How well do first-principles methods describe LaPtSi3 (I4mm)?

### Lattice constant c
| source | value | notes |
|---|---|---|
| lab | 9.637 Å | tetragonal BaNiSn3-type, 300 K, powder neutron diffraction |
| r²SCAN | 9.661 Å | calculated |